Computed values

Pt3Se8Ta in C2/m (uniaxial strain ∥ [001]: +0.8%) was studied in rMS-RPBEl, where its electronic DOS in a window of about ±0.4 eV centered on the Fermi energy equals 0.276 states/eV per atom.

Within LDA, Al3FeGa3Hg2 in P-62m (remark: doubtful: it includes the strain energy of another functional's geometry) is found to have a formation energy from the elements of -0.07 eV per atom.

Within LDA, SSbSc2 in R-3m is found to have a V/N of 19.9 Å3/atom.

Within r2SCAN, NbO6Sr2V in C2/m (AFM stacking of FM (010) layers) is found to have an electronic DOS in a window of about ±0.4 eV centered on the Fermi energy of 0.270 states/eV per atom.

Ni7Si in Fm-3m was studied in PBEsol+DMFT, where its maximum PM-phase persistent d-shell moment equals 0.260 μB, its largest instantaneous d-electron local moment equals 1.042 μB and its effective mass enhancement equals 1.840.

Co6Nb4Ta3 in R-3m was studied in OFR2, where its electronic DOS in a window of about ±0.4 eV centered on the Fermi energy equals 1.035 states/eV per atom.

In the lab, unstrained Mn2B (I4/mcm) shows a volume of 9.29 Å³/atom (diffraction). dimanganese boride in I4/mcm (uniaxial strain ∥ [100]: -1.5%) was studied in PBEsol, where its V/N equals 8.5 Å3/atom.

GaAlBSb3 in Cm was studied in SevenNet-0 (machine-learned potential) (remark: without LO-TO splitting), where its highest Γ-point phonon frequency equals 508 cm-1.

O6Ru2Sr in P63/mcm was studied in LDA, where its V/N equals 13.0 Å3/atom.

ZnSc2SnO6 in R3 (on the lattice of ZnIn2SnO6) was studied in HSE06, where its mean distance to the closest neighbouring atom equals 2.051 Å and its Sc-site bond length averaged over the 6 nearest neighbours equals 2.151 Å.

Within HISS, UPd2Sn3 in P6/mmm (remark: not the ground state) is found to have a theoretical E_g of 0.00 eV.

GeSi13 in Cm (1 GPa) was studied in r2SCAN (remark: doubtful), where its effective mass of electrons equals 0.26 mₑ.

Cu3Ti2 in I4/mmm (+0.5% (001) biaxial strain) was studied in optB88-vdW, where its magnetization M equals 0.17 μ_B/atom.

WC-type ruthenium monoboride (uniaxial strain ∥ [11-20]: +1.6%) was studied in OFR2, where its electronic DOS in a window of about ±0.2 eV centered on the Fermi energy equals 0.288 states/eV per atom, its mean Fermi speed equals 6.451 10⁵ m/s, its strain energy per atom equals 3.476 meV atom⁻¹ and its uniaxial stress (+ tensile, − compressive) equals 6.921 GPa.

Measurements on unstrained InN (wurtzite, P63mc) find a band gap of 0.7 eV (298 K, approximate). Within PBE0, indium nitride (+3% shear, axes [11-20] and [1-100]) is found to have a theoretical E_g of 1.31 eV.

BaClNPb in Pmm2 (3 GPa) was studied in vdW-DF3-opt1, where its V/N equals 24.7 Å3/atom.